Formula & Space group & Case & Theory & Computed bandgap energy [eV] & experiment \\
\hline
tetragonal Cs2KRbCa4Sb4 & #107 & -0.5% uniaxial deformation along [100] & HSE06 & 2.12 & - \\
rhombohedral InAlO3 & #160 & +0.5% uniaxial deformation along [11-20] & PBEsol & 2.13 & - \\
wakefieldite (YVO4) & - & +0.5% uniaxial deformation along [001] & HSE06 & 4.42 & unstrained YVO4 (I41/amd): optical gap = 3.7 eV (powder, 295 K, inflection point of the photoluminescence excitation edge) \\
CaMgTl2I6 & Pm & - & vdW-DF3-opt1 & 2.59 & - \\
triclinic GaPSSe3 & #1 & (001) plane strained biaxially by +0.5% & HISS & 3.00 & - \\
triclinic CoC2N2S2 & #2 & - & evGW0@r2SCAN & 1.94 & CoC2N2S2 (C2/m): band gap = 3.2 eV (powder, diffuse reflectance) \\
monoclinic RbTlIn2Cl4 & #10 & - & GW (G₀W₀@HSE06) & 3.77 & - \\
V4Pd & Fmmm & - & PBEsol+SOC & 0.00 & - \\
rhombohedral MgCN2 & #166 & - & DD-RSH-CAM & 6.60 & - \\
tetragonal Cd2SSe & #115 & (110) plane strained biaxially by +1.5% & HSE06 & 1.66 & - \\
monoclinic Mg2V2O7 & #12 & - & LDA & 2.45 & - \\
orthorhombic ScV5 & #65 & - & LDA & 0.00 & - \\
tetragonal Sr3Ca2Bi2O2 & #115 & - & r2SCAN0 & 2.12 & - \\
orthorhombic Sn3S2Se & #71 & - & PBEsol & 0.00 & - \\
Ti2ZnSn & P4/mmm & on the lattice of Ti2ZnAl & r2SCAN+SOC & 0.00 & - \\
trigonal Hg2Mg4SeTe5 & #156 & +0.8% uniaxial deformation along [11-20] & HSE06 & 0.68 & - \\
rhombohedral CSi3Ge4 & #160 & - & BLYP & 0.00 & - \\
tetragonal MgNb2Ru3 & #123 & - & PBEsol+DMFT & 0.00 & - \\
tetragonal YHfNb2Ge2 & #99 & - & PBEsol+DMFT & 0.00 & - \\
orthorhombic Al3NPAs & #44 & - & LDA & 0.42 & - \\
Y2IrCuC & P4/mmm & - & LDA & 0.00 & - \\
rhombohedral Ba2PdGe & #160 & - & PBEsol & 0.00 & - \\
MoPt2-type VNi2 & - & +3% uniaxial deformation along [001] & PBEsol & 0.00 & - \\
SrPtSn3 & Fmm2 & - & LAK & 0.00 & - \\